Simulation summary

r2SCAN run on ZrSnGe2 (space group Cmcm) finished: cell volume per atom = 20.5 Å³ per atom
r2SCAN run on Ba5C2F2 (space group No. 8) finished: largest local moment = 0.17 μB, saturation magnetization = 0.02 T, magnitude of the spin polarization at the Fermi level = 67 %
r2SCAN run on ScFe10Co5Be32 (space group No. 216) finished: cell volume per atom = 8.8 Å³ per atom
r2SCAN run on Zr9C8Sb2 (space group No. 166) finished: D_calc = 6.55 g cm⁻³, energy relative to the most stable decomposition products = 14 meV atom⁻¹, cohesive energy of the solid = 7.10 eV per atom, DOS at the Fermi level = 0.21 per eV per atom
r2SCAN+rVV10 run on NbVS3 (space group No. 147) finished: D_calc = 4.56 g cm⁻³, energy relative to the most stable decomposition products = 73 meV atom⁻¹, cohesive energy of the solid = 5.49 eV per atom, DOS at the Fermi level = 0.30 per eV per atom
r2SCAN+U run on Cs2Cu3TiF12 (space group No. 166) finished: cell volume per atom = 16.0 Å³ per atom
r2SCAN run on Ni2Pt3 (space group No. 139) finished: shear modulus μ = 99 GPa, E-modulus = 262 GPa
r2SCAN+U run on MgFe4O5 (space group No. 12) finished: bulk modulus B = 168 GPa; vs experiment: Mg0.2Fe0.8O (alloy, NaCl-type cubic, Fm-3m): bulk modulus = 148 GPa (300 K, hydrostatic static compression)
r2SCAN+U run on SrZnNiO3 (space group No. 47) finished: largest local moment = 1.62 μB, saturation magnetization = 0.00 T, energy of the lowest non-ferromagnetic order relative to the ferromagnetic state = -76 meV per magnetic atom
r2SCAN run on Gd2MgO4 (space group Fd-3m) finished: cell volume per atom = 14.9 Å³ per atom
r2SCAN+rVV10 run on Bi2Mg10Te7 (space group P21), (101) surface (remark: perhaps lowered by a distortion) finished: surface energy = 0.42 J m-2
r2SCAN run on Sc4FeSe (space group No. 62) finished: cell volume per atom = 20.4 Å³ per atom
r2SCAN run on RhPS (space group Pca21) finished: cell volume per atom = 15.2 Å³ per atom
r2SCAN run on BaTi5GaN2 (space group Pbcm) finished: largest local moment = 0.11 μB, saturation magnetization = 0.00 T, magnitude of the spin polarization at the Fermi level = 0.00 %, energy of the lowest non-ferromagnetic order relative to the ferromagnetic state = -35 meV per magnetic atom
r2SCAN+rVV10 run on Cr2GeTe3 (space group No. 11) (remark: the magnetic order is undecided) finished: net magnetic moment μ = 1.16 μB per atom
r2SCAN run on Mn2Ni3Ga (space group No. 164) finished: D_calc = 8.21 g cm⁻³, energy relative to the most stable decomposition products = 170 meV atom⁻¹, cohesive energy of the solid = 4.06 eV per atom, DOS at the Fermi level = 0.39 per eV per atom